Calculated properties

## B2 TiCu (Pm-3m), started as CsCl type
SevenNet-0 (machine-learned potential) results
heat of formation: -0.09 eV atom⁻¹
expt.: TiCu (P4/nmm): formation enthalpy -19.2 kJ/mol (powder, high-temperature calorimetry)